Calculated properties

r2SCAN+rVV10 gives a free-standing 2D crystal of HfSnS2Se2 (P2/m) (thickness of 2 layers) a workfunction of 6.18 eV.
DFT (PBEsol) gives a ZnSnBi2(11-20) slab (R3m) (film 6.9 angstroms in thickness) a workfunction of 4.50 eV.
DFT (PBE) gives a CoGa2(001) slab (P4/mmm) (film 11.4 angstroms in thickness) a workfunction of 4.17 eV.
DFT (PBE) gives a CsCl-type CoAl(110) slab (film 10.0 angstroms in thickness) a workfunction of 4.85 eV.
r2SCAN meta-GGA gives Sn replacing Bi (Sn_Bi) (site 1 of 2) in a sheet of Bi2InSbTe6 (sublattice concentration 1/4) (remark: doubtful) a workfunction of 4.90 eV.
revPBE gives a TiN(001) slab (film 6.4 angstroms in thickness) a workfunction of 2.75 eV. Measurements on TiN (Fm-3m) find a work function of 3.74 eV (approximate value).
DFT (PBE) predicts that the (010) facet of lautite (CuAsS) (film 3.8 angstroms in thickness) has a workfunction of 4.99 eV.
DFT (PBE) gives the (100) surface of Si3CGe2 (I-4m2) (5.5 Å film) a workfunction of 4.93 eV.
r2SCAN+rVV10 gives a free-standing 2D crystal of C (R-3m) (thickness of 3 layers) (remark: doubtful) a workfunction of 4.33 eV. In experiments on C (single-layer graphene, P63/mmc), the work function is 4.57 eV (monolayer).
r2SCAN+D3(BJ) predicts that a free-standing 2D crystal of α-AgF2 (1 layer thick) has a workfunction of 7.28 eV.
DFT (PBE) gives an ordered PdGe0.5Si0.5(010) slab (Pmc2_1) (film 12.5 angstroms in thickness) a workfunction of 4.31 eV.
PBE+D3(BJ) gives a free-standing 2D crystal of NbSn2S4Se2 (Cm) (1 layer thick) (remark: doubtful) a workfunction of 5.54 eV.
DFT (PBEsol) predicts that an orthorhombic PdGe(001) slab (film 6.2 angstroms in thickness) has a workfunction of 4.40 eV.
DFT (PBE) predicts that the (100) surface of PdNiGeSi (Pmn21) (5.2 Å film) has a workfunction of 4.46 eV.
r2SCAN meta-GGA predicts that a free-standing 2D crystal of Y4C4I3Br (remark: doubtful) has a workfunction of 4.33 eV.
DFT (PBE) predicts that a NbWMo(001) slab (Cmcm) (film 4.6 angstroms in thickness) has a workfunction of 4.45 eV.
r2SCAN meta-GGA predicts that a (0001)-cut slab of CoNi2 (approximately 12 Å thick, {111} in cubic notation, with platinum replacing the outermost nickel) has a workfunction of 4.97 eV.
r2SCAN meta-GGA predicts that a LiTiO2(100) slab (I4_1/amd) (film 10.2 angstroms in thickness) has a workfunction of 1.92 eV.
DFT (PBEsol) predicts that a Ta2VC3(010) slab (Immm) (film 10.9 angstroms in thickness) has a workfunction of 3.91 eV.
r2SCAN meta-GGA gives a ThB6(311) slab (Pm-3m) (film 4.9 angstroms in thickness) a workfunction of 4.25 eV. When ThB6 (Pm-3m) is measured, the work function is 2.92 eV (Richardson constant 0.3 A/cm2K2).
vdW-DF2 gives a LaCo2B2(100) slab (I4/mmm) (film 5.3 angstroms in thickness) a workfunction of 3.62 eV.
r2SCAN+rVV10 predicts that a free-standing 2D crystal of tetragonal FeS (thickness of 5 layers) (remark: doubtful) has a workfunction of 5.00 eV.
DFT (PBE) gives the (11-20) surface of Al2PSb (R3m) (6.2 Å film) a workfunction of 4.95 eV.
DFT (PBE) gives a free-standing 2D crystal of YCl (R-3m) (thickness of 3 layers) a workfunction of 4.75 eV.
r2SCAN meta-GGA gives a S(001) slab (Cmmm) (film 12.9 angstroms in thickness) a workfunction of 4.71 eV. When S (Fddd) is measured, the work function is 5.4 eV.
r2SCAN meta-GGA predicts that a NbSb2(010) slab (C2/m) (film 7.2 angstroms in thickness) has a workfunction of 4.49 eV.
DFT (PBEsol) predicts that the (111) surface of fluorite-type PtAl2 (Fm-3m) (10.2 Å film) has a workfunction of 4.32 eV.
DFT (PBE) predicts that an ordered W0.5Mo0.5(100) slab (Cmmm) (film 9.4 angstroms in thickness) has a workfunction of 4.03 eV.
DFT-LDA gives Te replacing Br (Te_Br) in a sheet of Ge2PBr (x_Te = 25%) a workfunction of 5.47 eV.
DFT (PBE) gives a MnPtSb(110) slab (F-43m) (film 8.7 angstroms in thickness) a workfunction of 4.42 eV.
DFT-LDA gives a Ni3Fe(100) slab (I4/mmm) (film 5.3 angstroms in thickness) a workfunction of 4.70 eV.
r2SCAN+SOC predicts that a (001)-cut slab of PdAu2 (approximately 12 Å thick, with Li on the outermost Au sites) has a workfunction of 2.67 eV.